DFT results

Q: What does r2SCAN meta-GGA give for the point defect Sn(P) (site 3 of 4) in trigonal Ga2AlP2As [P3m1, #156] (1 in 12)?
A: The calculated largest energy gap near the Fermi level is 1.155 eV and the calculated E_gap (HOMO-LUMO) is 0.000 eV.

Task: estimate the PBE0 result for rhombohedral BaBiO3.
Answer: calculated largest energy gap near the Fermi level 1.731 eV and calculated E_gap (HOMO-LUMO) 1.731 eV

Q: What does HSE06 hybrid DFT give for a neutral Cd vacancy in a sheet of VCdI4 (36-atom cell) (remark: doubtful)?
A: The calculated largest energy gap near the Fermi level is 0.831 eV and the calculated E_gap (HOMO-LUMO) is 0.831 eV.

Task: estimate the GGA-PBEsol result for Si substituting for Ge in Sr3GeO5 [I4/mcm] (1 in 4).
Answer: calculated largest energy gap near the Fermi level 2.910 eV and calculated E_gap (HOMO-LUMO) 2.910 eV

Task: estimate the HSE06 hybrid DFT result for the point defect Ba(Rb) (next to 4 Au and 2 Br) in tetragonal Rb3AuBr2 [I4/mmm, #139] (1 in 15).
Answer: calculated largest energy gap near the Fermi level 3.157 eV and calculated E_gap (HOMO-LUMO) 0.000 eV

Q: What does HSE06 hybrid DFT give for pyrite-type PdN2?
A: The calculated largest energy gap near the Fermi level is 0.905 eV and the calculated E_gap (HOMO-LUMO) is 0.905 eV.

Task: estimate the HSE06 hybrid DFT result for the point defect Sr(La) in orthorhombic LaBiTe [Pnma, #62] (1 in 8).
Answer: calculated largest energy gap near the Fermi level 0.574 eV and calculated E_gap (HOMO-LUMO) 0.000 eV

Task: estimate the DFT-LDA result for the point defect Si(B) (site 1 of 2) in orthorhombic GaB4P5 [Imm2, #44] (1 in 12).
Answer: calculated largest energy gap near the Fermi level 0.207 eV and calculated E_gap (HOMO-LUMO) 0.000 eV

Q: What does r2SCAN meta-GGA give for the point defect Si(Bi) in rhombohedral RbLi2BiCl6 [R-3, #148] (1 in 4)?
A: The calculated largest energy gap near the Fermi level is 2.247 eV and the calculated E_gap (HOMO-LUMO) is 0.754 eV.

Q: What does PBEsol+D3 give for the point defect In(Ga) (next to 1 As and 3 P) in hexagonal Ga3P2As [P6_3mc, #186] (1 in 24)?
A: The calculated largest energy gap near the Fermi level is 0.977 eV and the calculated E_gap (HOMO-LUMO) is 0.977 eV.

Q: What does HSE06 hybrid DFT give for Hg substituting for Zn (site 5 of 5) in CdZn5Se4Te2 [Cm] (1 in 15)?
A: The calculated largest energy gap near the Fermi level is 1.487 eV and the calculated E_gap (HOMO-LUMO) is 1.487 eV.

Task: estimate the HSE06 hybrid DFT result for the point defect Sb(V) in tetragonal scheelite BiVO4 (1 in 4).
Answer: calculated largest energy gap near the Fermi level 3.429 eV and calculated E_gap (HOMO-LUMO) 3.429 eV

Task: estimate the DFT-LDA result for orthorhombic BeZn3S2Se2 [Cmm2, #35].
Answer: calculated largest energy gap near the Fermi level 1.940 eV and calculated E_gap (HOMO-LUMO) 1.940 eV

Task: estimate the vdW-DF-cx result for Lu substituting for Hf (site 2 of 2) in Sr3CaHf4O12 [Pm] (1 in 8) (remark: doubtful: the moment doesn't fit the electron count, so bands are partly filled on this k-mesh).
Answer: calculated largest energy gap near the Fermi level 4.165 eV and calculated E_gap (HOMO-LUMO) 0.000 eV

Q: What does r2SCAN meta-GGA give for hexagonal Ca3BSbO3 [P6_3/mmc, #194]?
A: The calculated largest energy gap near the Fermi level is 2.549 eV and the calculated E_gap (HOMO-LUMO) is 2.549 eV.

Task: estimate the TASK result for the point defect La(Al)^{×} (site 2 of 2) in rhombohedral LaBiAl2O6 [R3, #146] (40-atom cell).
Answer: calculated largest energy gap near the Fermi level 4.060 eV and calculated E_gap (HOMO-LUMO) 4.060 eV

Q: What does revTPSS give for monoclinic Al2PSb [Cm, #8]?
A: The calculated largest energy gap near the Fermi level is 0.770 eV and the calculated E_gap (HOMO-LUMO) is 0.770 eV.

Task: estimate the HSE06 hybrid DFT result for the point defect P(O) (site 4 of 4) in tetragonal NaI3O8 [P-4, #81] (3.12% P).
Answer: calculated largest energy gap near the Fermi level 1.690 eV, calculated E_gap (HOMO-LUMO) 1.690 eV, net magnetic moment of the simulation cell (spin only) 1 μB and highest spin moment of any atom 0.526 μB

Q: What does HSE06 hybrid DFT give for the point defect S(i)^{×} in trigonal Pb2SnS2Te [P3m1, #156] (36-atom cell)?
A: The calculated largest energy gap near the Fermi level is 1.026 eV and the calculated E_gap (HOMO-LUMO) is 1.026 eV.

Q: What does r2SCAN meta-GGA give for the point defect Lu(In) (site 1 of 2) in bixbyite In2O3 [Ia-3, #206] (1 in 16)?
A: The calculated largest energy gap near the Fermi level is 1.781 eV and the calculated E_gap (HOMO-LUMO) is 1.781 eV.
Measurements on undoped In2O3 (cubic bixbyite, Ia-3) find a band gap of 2.9 eV (indirect).

Q: What does HSE06 hybrid DFT give for the point defect P(N) (next to 1 In, 2 Sc and 3 Y) in monoclinic Y3Sc3In2N8 [P2/m, #10] (1 in 16)?
A: The calculated largest energy gap near the Fermi level is 1.190 eV and the calculated E_gap (HOMO-LUMO) is 1.190 eV.

Task: estimate the DD-r2SCANH+SOC result for the point defect Ge(Sn)^{×} in orthorhombic Hf2SnGeO8 [Cmm2, #35] (48-atom cell).
Answer: calculated largest energy gap near the Fermi level 5.240 eV and calculated E_gap (HOMO-LUMO) 5.240 eV

Q: What does HSE12 give for 3R-LaCuO2?
A: The calculated largest energy gap near the Fermi level is 4.244 eV and the calculated E_gap (HOMO-LUMO) is 4.244 eV.

Task: estimate the GW (G₀W₀@r2SCAN) result for the point defect Cr(Mn) in triclinic MnBiAsO5 [P-1, #2] (1 in 4) (remark: doubtful).
Answer: calculated largest energy gap near the Fermi level 1.488 eV

Task: estimate the GW (G₀W₀@r2SCAN) result for a neutral S vacancy in Hg4S2SeTe [I-42m] (32-atom cell) (remark: doubtful).
Answer: calculated largest energy gap near the Fermi level 0.470 eV and calculated E_gap (HOMO-LUMO) 0.470 eV

Q: What does HISS give for a neutral O vacancy in LaCu2BiO2Te2 [P4mm] (32-atom cell)?
A: The calculated largest energy gap near the Fermi level is 1.200 eV and the calculated E_gap (HOMO-LUMO) is 1.200 eV.

Q: What does HSE06 hybrid DFT give for the point defect Ru(Ti) in monoclinic TiS3 [P2_1/m, #11] (1 in 8)?
A: The calculated largest energy gap near the Fermi level is 1.434 eV and the calculated E_gap (HOMO-LUMO) is 1.434 eV.
In experiments on undoped TiS3 (P21/m), the band gap is 1.3 eV.

Q: What does DD-RSH-CAM give for rhombohedral Ta2RuNiSi2 [R3m, #160]?
A: The calculated largest energy gap near the Fermi level is 1.032 eV and the calculated E_gap (HOMO-LUMO) is 1.032 eV.

Q: What does HSE06 hybrid DFT give for S substituting for P (site 2 of 6) in GaB2P3 [Cm] (1 in 12)?
A: The calculated largest energy gap near the Fermi level is 0.671 eV and the calculated E_gap (HOMO-LUMO) is 0.000 eV.

Task: estimate the DD-RSH-CAM result for monoclinic Mg2CdZn3O6 [Pm, #6].
Answer: calculated largest energy gap near the Fermi level 4.109 eV and calculated E_gap (HOMO-LUMO) 4.109 eV

Q: What does r2SCAN meta-GGA give for the point defect Sc(Cu) in hexagonal CuCNS [P6_3mc, #186] (1 in 8)?
A: The calculated largest energy gap near the Fermi level is 1.588 eV and the calculated E_gap (HOMO-LUMO) is 0.017 eV.
Measurements on undoped CuCNS (P63mc) find a band gap of 3.6 eV.

Task: estimate the HSE06+D3(BJ) result for Hf3ZrS6Se2 [P3m1].
Answer: calculated largest energy gap near the Fermi level 1.241 eV and calculated E_gap (HOMO-LUMO) 1.241 eV